{"formula": "Pd4Au", "sg": "Immm", "case": "(010) in-plane biaxial strain of +0.5%", "xc": "HSEsol", "atomic volume [Å^3/atom]": 15.0}
{"formula": "K2MgSiS4", "sg": "I-42m", "xc": "r²SCAN+D3(BJ)-ATM", "lowest zone-center optical phonon frequency (negative if imaginary) [cm^-1]": 94.13, "mean clamped-ion dielectric constant": 3.854, "zero-frequency electronic refractive index (directional average)": 1.963, "optical birefringence (extraordinary minus ordinary)": 0.094}
{"formula": "W3Ru", "sg": "Pm-3n", "xc": "HSE06", "density of states within about 0.2 eV of the Fermi energy [states/eV per atom]": 0.787}
{"formula": "B2 VRu", "case": "(110) in-plane biaxial strain of +3%", "xc": "MS1", "calculated energy gap [eV]": 0.00, "measured": "unstrained VRu (CsCl type, Pm-3m): band gap 0 eV (a metal, no gap)"}
{"formula": "moncheite (platinum ditelluride)", "xc": "LDA", "density of states within about 0.4 eV of the Fermi energy [states/eV per atom]": 0.410}
{"formula": "TaTiZnGa", "sg": "I-4m2", "case": "on the lattice of ZrTiZnGa", "xc": "r2SCAN", "density of states within about 0.2 eV of the Fermi energy [states/eV per atom]": 0.589, "mean magnitude of the group velocity on the Fermi surface [10⁵ m/s]": 4.268, "intraband plasma frequency ωp (isotropic average) [eV]": 4.356, "intraband plasma frequency ωp (E ∥ ab) [eV]": 4.941, "ωp ∥ c [eV]": 2.843, "ρ0λ averaged over transport directions [10⁻¹⁶ Ω m²]": 12.18}
{"formula": "Zn6S2Te3Se", "sg": "P1", "xc": "PBEsol", "remark": "doubtful", "mean clamped-ion dielectric constant": 7.994, "zero-frequency electronic refractive index (directional average)": 2.827}
{"formula": "CaFe2Si2", "sg": "I4/mmm", "case": "+1% [100] uniaxial strain", "xc": "r2SCAN", "c-axis lattice parameter [Å]": 10.50, "calculated density [g/cm3]": 4.415, "average nearest-neighbour interatomic distance [Å]": 2.491, "minimum first-shell coordination distance d_min of Fe [Å]": 2.364, "longest Fe–neighbour distance in the first coordination sphere [Å]": 2.380, "mean lateral strain ε_lat [%]": -0.366, "measured": "unstrained CaFe2Si2 (I4/mmm): c = 10.185 Å (powder X-ray diffraction)"}
{"formula": "ScHfN", "sg": "P-6m2", "xc": "HSE12s", "density of states within about 0.2 eV of the Fermi energy [states/eV per atom]": 0.265, "G_VRH [GPa]": 89.60, "aggregate Young's modulus Y (VRH) [GPa]": 221.6, "elastic modulus C11 [GPa]": 333.4, "elastic modulus C12 [GPa]": 87.38, "elastic modulus C13 [GPa]": 45.78}
{"formula": "SiGeO4", "sg": "I-4", "xc": "AFQMC", "cohesive energy per atom [eV/atom]": 5.732}
{"formula": "Sn5Ge3", "sg": "P1", "xc": "LDA", "density of states within about 0.2 eV of the Fermi energy [states/eV per atom]": 0.281}
{"formula": "BaSr3Mg2As3P", "sg": "Cm", "xc": "r2SCAN", "ΔHf [eV/atom]": -1.25}
{"formula": "TaVC", "sg": "P31m", "xc": "r2SCAN", "calculated density [g/cm3]": 10.94, "average nearest-neighbour interatomic distance [Å]": 2.078, "unit-cell parameter a [Å]": 5.216, "c-axis lattice parameter [Å]": 4.715, "mean V-site bond distance (CN = 3) [Å]": 2.036}
{"formula": "V2O", "sg": "P-3m1", "xc": "RPA@r²SCAN", "ΔHf [eV/atom]": -1.33, "measured": "V2O (phase not stated): formation enthalpy -456 kJ/mol"}
{"formula": "strontium dioxide", "sg": "Immm", "case": "+1% [100] uniaxial strain", "xc": "MACE-MPA-0+D3(BJ) (machine-learned potential)", "energy relative to the unstrained structure [meV atom⁻¹]": 0.452, "uniaxial stress (tension positive) [GPa]": 0.936}
{"formula": "In2AlGaP2Sb2", "sg": "Pm", "xc": "revTPSS", "ΔHf [eV/atom]": -0.12}
{"formula": "Ga2PSb", "sg": "P3m1", "case": "-1% [1-100] uniaxial strain", "xc": "mBEEF", "density of states within about 0.2 eV of the Fermi energy [states/eV per atom]": 0.024}
{"formula": "LiSi2P3", "sg": "Imm2", "case": "+0.75% [001]/[100] shear strain", "xc": "r2SCAN", "energy relative to the unstrained structure [meV atom⁻¹]": 0.157, "shear stress τ [GPa]": 0.352}
{"formula": "Ti2Co", "sg": "I4/mcm", "case": "on the lattice of Zr2Co", "xc": "HSE06", "lowest zone-center optical phonon frequency (negative if imaginary) [cm^-1]": -35.02}
{"formula": "KBeSb", "sg": "P-6m2", "xc": "PBEsol", "remark": "without LO-TO splitting", "maximum zone-center phonon frequency (no LO-TO splitting) [cm^-1]": 509}
{"formula": "SrCu4P2", "sg": "R-3m", "xc": "r2SCAN", "atomic volume [Å^3/atom]": 15.6}
{"formula": "Pb2CdSnSe4", "sg": "R3m", "case": "-0.8% [0001] uniaxial strain", "xc": "r2SCAN", "atomic volume [Å^3/atom]": 27.2}
{"formula": "Ba3Sc4O9", "sg": "R-3", "case": "+4.5% biaxial strain in the (11-20) plane, other dimensions held", "xc": "PET-MAD-S 1.6 (machine-learned potential)", "energy relative to the unstrained structure [meV atom⁻¹]": 48.71, "direction-averaged in-plane stress σip (positive for tension) [GPa]": 10.89}
{"formula": "ScRhZn4", "sg": "F-43m", "case": "-1.2% [001] uniaxial strain", "xc": "LDA", "calculated energy gap [eV]": 0.36}
{"formula": "TiNbRh4Al2", "sg": "Pmm2", "xc": "HSE06", "density of states within about 0.2 eV of the Fermi energy [states/eV per atom]": 0.421}
{"formula": "MnIrTe", "sg": "F-43m", "xc": "HSE06", "magnetic moment per atom [μB per atom]": 1.37}
{"formula": "magnesium metaphosphate", "sg": "C2/m", "xc": "r²SCAN+D3(BJ)", "atomic volume [Å^3/atom]": 11.0}
{"formula": "InAl3Se4", "sg": "P63mc", "case": "at 3 GPa", "xc": "r²SCAN+D3(BJ)", "unit-cell parameter a [Å]": 3.741, "c-axis lattice parameter [Å]": 31.66, "calculated density [g/cm3]": 4.428, "average nearest-neighbour interatomic distance [Å]": 2.469, "minimum first-shell coordination distance d_min of Al [Å]": 2.429, "longest Al–neighbour distance in the first coordination sphere [Å]": 2.622}
{"formula": "YSc3Zn4", "sg": "P4/mmm", "xc": "MS-B86bl", "density of states within about 0.2 eV of the Fermi energy [states/eV per atom]": 0.875}
{"formula": "Ba5Se4Te", "sg": "I4/m", "xc": "PBEsol", "ΔHf [eV/atom]": -2.00}
{"formula": "Hf5Hg", "sg": "P4/mmm", "xc": "MACE-MPA-0 (machine-learned potential)", "elastic modulus C44 [GPa]": 57.27, "VRH Poisson's ratio": 0.339, "polycrystalline P-wave velocity [km/s]": 3.383, "transverse acoustic velocity vT in polycrystalline form [km/s]": 1.670, "Debye temperature (elastic) [K]": 199.2}
{"formula": "TlRbBi2S4", "sg": "C2", "xc": "PBEsol", "lowest zone-center optical phonon frequency (negative if imaginary) [cm^-1]": 32.70}